First-principles data

PBEsol gives La₂ScInO₆ (space group Fm3̄m, #225) (on the lattice of La2ScTiO6) a calculated band gap of 2.32 eV.

LDA predicts that CaZrIn₃Sn₃ (space group P4mm, #99) has a calculated band gap of 0.00 eV.

PBEsol predicts that an isolated sheet of TaRhS₄ has a calculated band gap of 0.35 eV.

revPBE gives Pt2Ag2AlAs (space group P4mm) (-0.5% biaxial strain in the (100) plane) a calculated band gap of 0.00 eV.

PBE0@PBE gives In₂Ge₄O₁₁ (space group P1̄, #2) a calculated band gap of 3.60 eV.

HSE06 gives Ge₅Si (space group P6̄2m, #189) a calculated band gap of 0.49 eV.

PBE+D3(BJ) gives InBPAs (space group R3m, #160) (at 7.5 GPa) a calculated band gap of 0.00 eV.

mBJ gives ordered Sc₀.₅Ga₀.₅N (space group Fd3̄m, #227) a calculated band gap of 2.36 eV.

HSE03 predicts that La2ZnTiO6 (space group R-3) (-3% biaxial strain in the (0001) plane) has a calculated band gap of 4.46 eV. When unstrained La2ZnTiO6 (P21/c) is measured, the band gap is 3.9 eV (powder, diffuse reflectance).

optB88-vdW gives AgCuIn (space group P3m1, #156) a calculated band gap of 0.00 eV.

PBEsol0 gives In₂Ga₄ScAlSe₁₂ (space group P1, #1) (-0.75% biaxial strain in the (010) plane) a calculated band gap of 1.93 eV.

HSE06@PBE predicts that an isolated sheet of Sb₂Se₃ has a calculated band gap of 1.30 eV.

HSE06@PBE predicts that Bi5SbSe2Te7 (space group P3m1) has a calculated band gap of 0.34 eV.

PBE0@PBE gives W2Mo2SSe7 (space group P3m1) (-0.5% biaxial strain in the (0001) plane) a calculated band gap of 1.75 eV.

HSE06@PBE gives ordered Mg₀.₂₅Zn₀.₇₅O (space group Pmm2, #25) (+1.5% biaxial strain in the (001) plane) a calculated band gap of 2.90 eV. When Mg0.25Zn0.75O (alloy, wurtzite, P63mc) is measured, the band gap is 3.8 eV (film, 300 K, optical absorption).

PBE predicts that Al3P2As (space group P3m1) (+1% uniaxial strain along [0001]) has a calculated band gap of 1.57 eV.

HSE06 gives GaP (space group R-3m) (-0.5% biaxial strain in the (11-20) plane) a calculated band gap of 1.45 eV. In experiments on unstrained GaP (phase not stated), the band gap is 2.24 eV (indirect, fundamental absorption edge).

LDA predicts that In4Ga3AlN8 (space group Pm) has a calculated band gap of 0.39 eV.

PBE+D3(BJ) gives ordered W₀.₂₅Mo₀.₇₅SSe (space group P3m1, #156) (+1.2% biaxial strain in the (0001) plane) a calculated band gap of 0.44 eV.

rSCAN gives ordered Ba₀.₅Sr₀.₅Zr₀.₅Ti₀.₅O₃ (space group Pmm2, #25) a calculated band gap of 2.93 eV.

HSE06@PBE gives K2ZrWCl6 (space group P-3m1) a calculated band gap of 0.82 eV.

HSE06@PBE gives CdSnO₃ (space group R32, #155) (on the lattice of ZnSnO3) a calculated band gap of 2.63 eV. Measurements on unstrained CdSnO3 (perovskite) find a band gap of 3.0 eV.

r²SCAN gives ordered Ba₀.₅Ca₀.₅ZrO₃ (space group I4̄2m, #121) a calculated band gap of 4.26 eV.

r²SCAN gives Sn₂TiN₂O (space group I4/mmm, #139) a calculated band gap of 0.00 eV.